crystal & symmetry & system & measured & method & result \\
\hline
Cu$_{2}$ZnSnS$_{4}$ & Pmn2$_{1}$ & at a pressure of 4 GPa & - & DFT-HSE06 & calculated smallest direct gap 1.534 eV; median ħω of optical transitions 6.780 eV \\
KSbBr4 & C2/m & - & - & HSE06+D3(BJ) & calculated smallest direct gap 2.520 eV; reciprocal of the direction-averaged inverse hole effective mass 0.812 m_0 \\
Li3VO4 & P2/c & -3% uniaxial strain along [010], other dimensions held & unstrained Li3VO4 (Pmn21): optical gap = 3.87 eV (single crystal, UV-visible transmission edge) & sX-LDA & calculated smallest direct gap 3.942 eV \\
C & C2/m & [100] axis strained uniaxially by +1% & unstrained C (diamond, Fd-3m): smallest direct gap = 7.4 eV (300 K), hole mass = 1.1 m_e (300 K) & DFT-HSE06 & calculated smallest direct gap 6.088 eV; reciprocal of the direction-averaged inverse hole effective mass 0.497 m_0 \\
B$_{2}$S$_{2}$O$_{9}$ & C2 & - & - & HSE06+D3 & calculated smallest direct gap 9.539 eV; reciprocal of the direction-averaged inverse hole effective mass 2.674 m_0 \\
Rb$_{2}$PdO$_{2}$ & Immm & - & - & LMBJ & calculated smallest direct gap 2.391 eV \\
Hf2SSe3 & P3m1 & - & Hf2SSe3 (alloy, P-3m1): band gap = 1.35 eV (300 K, optical absorption edge) & GW (G0W0@PBE) & calculated smallest direct gap 2.151 eV \\
ordered MgSe$_{0.5}$S$_{0.5}$ & P-4m2 & [100] axis strained uniaxially by -2% & - & DD-r2SCANH & calculated smallest direct gap 4.653 eV \\
C$_{4}$H$_{6}$AuF$_{6}$N$_{2}$P & Pa-3 & - & - & HISS+SOC & calculated smallest direct gap 6.033 eV \\
CsNbO3 & P4mm & - & - & r2SCANh & calculated smallest direct gap 3.678 eV \\
Ba$_{2}$Bi$_{2}$O$_{5}$ & P2$_{1}$/c & [010] axis strained uniaxially by +1.5% & - & r2SCANh & calculated smallest direct gap 2.999 eV \\
WMo3S6Se2 & Imm2 & at 1 GPa & - & optB88-vdW & calculated smallest direct gap 1.091 eV \\
Sr$_{2}$CaSe$_{3}$ & Cmcm & applied [001]–[010] shear of +2.25% & - & DFT-HSE06 & calculated smallest direct gap 2.747 eV; reciprocal of the direction-averaged inverse hole effective mass 0.387 m_0; strain energy E$_{s}$ 1.019 meV atom⁻¹; τ$_{shear}$ 0.493 GPa \\
Cs$_{2}$SiH$_{6}$ & Fm-3m & [001] axis strained uniaxially by -1% & - & M08-SO & calculated smallest direct gap 5.502 eV \\
Sr3Bi2S6 & R-3m & - & - & r2SCAN+rVV10 & calculated smallest direct gap 1.523 eV \\
LiVRuSi & F-43m & - & - & r2SCAN0 & calculated smallest direct gap 2.291 eV \\